1. Mn$_2$SiGe [P2$_1$, monoclinic]: PBEsol mean atomic volume 11.9 Å^3/atom
2. Cs$_2$NaTaS$_4$ [Fddd, orthorhombic]: MACE-MPA-0 (machine-learned potential) mean atomic volume 37.1 Å^3/atom
3. HfSnS$_2$Se$_2$ [Pm, monoclinic]: PET-OMAD-S+D3(BJ) (machine-learned potential) mean atomic volume 22.2 Å^3/atom
4. β-PbO [Pbcm]: PBE+D3(BJ) mean atomic volume 19.4 Å^3/atom [experiment: volume 19.08 Å³/atom (diffraction)]
5. β-WB [Cmcm]: PET-MAD-S 1.6 (machine-learned potential) mean atomic volume 10.3 Å^3/atom [experiment: WB (I41/amd): volume 10.27 Å³/atom (diffraction)]
6. Mg2SiGeAs4 [I-4]: r2SCAN+rVV10 mean atomic volume 23.8 Å^3/atom
7. TaNbP$_2$ [Pc, monoclinic]: PBEsol mean atomic volume 15.5 Å^3/atom
8. Pb5SSe2Te2 [R3m]: PET-MAD-S 1.6 (machine-learned potential) mean atomic volume 31.2 Å^3/atom
9. MgZnCd$_4$O$_6$ [P3m1, trigonal]: PBE mean atomic volume 15.3 Å^3/atom
10. Al$_2$NP [P3m1, trigonal]: PBEsol mean atomic volume 14.9 Å^3/atom
11. Ta$_2$VC$_3$ [Immm, orthorhombic]: r²SCAN mean atomic volume 10.5 Å^3/atom
12. SiGe$_3$As$_4$O$_2$ [P1, triclinic]: MACE-MPA-0 (machine-learned potential) mean atomic volume 22.1 Å^3/atom